Calculated properties

According to PET-MAD-S 1.6 (machine-learned potential), Ta5MoC6 in #164 has a bulk elastic modulus of 263 GPa. At the SevenNet-l3i5 (machine-learned potential) level, InGa4AlN6 in #156 shows a bulk elastic modulus of 163 GPa. At the MACE-MPA-0 (machine-learned potential) level, WMo7N8 in #8 (remark: doubtful) shows a bulk elastic modulus of 370 GPa. According to SevenNet-l3i5 (machine-learned potential), SnSiO4 in #5 has a bulk elastic modulus of 24 GPa. At the DFT (LDA) level, zinc-blende BP in #216 shows a bulk elastic modulus of 173 GPa. Measurements on BP (F-43m) find a bulk modulus of 165 GPa (cubic). At the DFT-PBEsol level, Mn in #229 shows a bulk elastic modulus of 254 GPa. Experimentally, Mn (I-43m) has a bulk modulus of 131 GPa (powder, X-ray diffraction in a diamond anvil cell to 42 GPa). According to GFN1-xTB (tight binding), Ga3PAs2 in #156 (at the lattice parameters of In3PAs2) has a bulk elastic modulus of 27 GPa. At the rigid-ion Morse (force field) level, Mg2TiSnO6 in #146 shows a bulk elastic modulus of 156 GPa. According to PBE+D3(BJ), alpha-ZrNCl has a bulk elastic modulus of 42 GPa. According to DFT-PBEsol, Cs3RbClI3 in #166 has a bulk elastic modulus of 14 GPa. According to MACE-MPA-0+D3(BJ) (machine-learned potential), B1 CdS has a bulk elastic modulus of 82 GPa. Experiment gives CdS (wurtzite, P63mc) a bulk modulus of 62 GPa (298 K). At the MACE-MPA-0+D3(BJ) (machine-learned potential) level, MgCdZn3S5 in #160 shows a bulk elastic modulus of 69 GPa. According to DFT-PBEsol, SrEu in Cmmm has a bulk elastic modulus of 14 GPa. According to DFT-PBEsol, wurtzite GaAs has a bulk elastic modulus of 69 GPa. In the lab, GaAs (zincblende, F-43m) shows a bulk modulus of 77 GPa. According to PET-OMat-S (machine-learned potential), Cd2MgZnTe4 in Ama2 has a bulk elastic modulus of 36 GPa. According to SevenNet-l3i5 (machine-learned potential), SrCdHf2O6 in #225 has a bulk elastic modulus of 166 GPa. According to DFT-PBE, InScO3 in #161 has a bulk elastic modulus of 161 GPa. At the SevenNet-l3i5 (machine-learned potential) level, MgCdAl4O8 in #216 shows a bulk elastic modulus of 183 GPa. According to PET-OMAD-S (machine-learned potential), LaRu3SiSb in #187 has a bulk elastic modulus of 162 GPa. According to PET-MAD-S 1.6 (machine-learned potential), TaNbN2 in #187 has a bulk elastic modulus of 282 GPa. According to SevenNet-0 (machine-learned potential), PtNi2Si6 in #164 has a bulk elastic modulus of 157 GPa. At the DFT (LDA) level, bcc Fe in Im-3m shows a bulk elastic modulus of 259 GPa. As measured, it has a bulk modulus of 164 GPa (alpha (bcc), powder, 298 K, X-ray diffraction in diamond anvil cell). According to SevenNet-l3i5 (machine-learned potential), GaAl2Sb2As in #8 has a bulk elastic modulus of 51 GPa. At the MACE-MPA-0 (machine-learned potential) level, Li3RuC4 in Immm (remark: doubtful: it relaxed to a cell whose proportions differ from the given one's by over 8%) shows a bulk elastic modulus of 67 GPa.